First-principles data

## Nb₃ZnIn₂ (space group P4/mmm)
PET-MAD-S 1.6 (machine-learned potential) results
remark: without LO-TO splitting
highest zone-center phonon frequency: 234 cm⁻¹

## B₄P₃As (space group R3m)
DFT-PBEsol results
remark: without LO-TO splitting
highest zone-center phonon frequency: 800 cm⁻¹

## CsRbK₂Ca₄P₄ (space group I4mm)
SevenNet-l3i5 (machine-learned potential) results
remark: without LO-TO splitting
highest zone-center phonon frequency: 252 cm⁻¹

## Rh₃VAs₄ (space group Pm)
DFT-PBEsol results
remark: without LO-TO splitting
highest zone-center phonon frequency: 325 cm⁻¹

## NaPuCO5 (space group P63/mmc)
MACE-MPA-0 (machine-learned potential) results
remark: without LO-TO splitting
highest zone-center phonon frequency: 1419 cm⁻¹

## CrRh₆Ag (space group P4/mmm)
DFT (r2SCAN) results
remark: without LO-TO splitting
highest zone-center phonon frequency: 248 cm⁻¹

## FeIrN₄ (space group P2₁2₁2)
PET-OMat-S (machine-learned potential) results
remark: without LO-TO splitting
highest zone-center phonon frequency: 970 cm⁻¹

## Sr₂MgAl₇ (space group P-4m2)
MACE-MPA-0 (machine-learned potential) results
remark: without LO-TO splitting
highest zone-center phonon frequency: 324 cm⁻¹

## Co₇Ni₃ (space group C2/m)
SevenNet-l3i5 (machine-learned potential) results
remark: without LO-TO splitting
highest zone-center phonon frequency: 284 cm⁻¹

## HfMo₃N₂ (space group P4mm)
hybrid DFT (HSE06) results
remark: without LO-TO splitting
highest zone-center phonon frequency: 629 cm⁻¹

## Li₂CN₂ (lithium cyanamide) (space group I4/mmm)
DFT-PBEsol results
remark: without LO-TO splitting
highest zone-center phonon frequency: 2062 cm⁻¹
measured: highest zone-centre phonon 2035 cm⁻¹ (powder, diffuse-reflectance FTIR)

## BaTaP₂ (space group R-3m)
PET-OMat-S (machine-learned potential) results
remark: without LO-TO splitting
highest zone-center phonon frequency: 340 cm⁻¹